{"compound": "rhombohedral ordered In0.25Ga0.75P0.75As0.25", "space_group": "R3m", "system": "-0.5% (0001) biaxial strain", "method": "r2SCAN0", "computed smallest valence-to-conduction band gap at the same k-point [eV]": 2.102}
{"compound": "GeSc2Te4", "space_group": "R-3m", "system": "+1.5% biaxial strain in the (0001) plane", "method": "r2SCAN+rVV10", "computed smallest valence-to-conduction band gap at the same k-point [eV]": 1.152}
{"compound": "monoclinic CuCd2InSe4 (copper cadmium indium selenide)", "space_group": "Cm", "system": "+2% (010) biaxial strain", "method": "SOGGA11-X", "computed smallest valence-to-conduction band gap at the same k-point [eV]": 2.324, "expt.": "unstrained CuCd2InSe4 (alloy, F-43m): band gap 1.05 eV"}
{"compound": "cubic Rb2CaMgF6 (rubidium calcium magnesium fluoride)", "space_group": "Fm-3m", "method": "HSE", "computed smallest valence-to-conduction band gap at the same k-point [eV]": 9.090}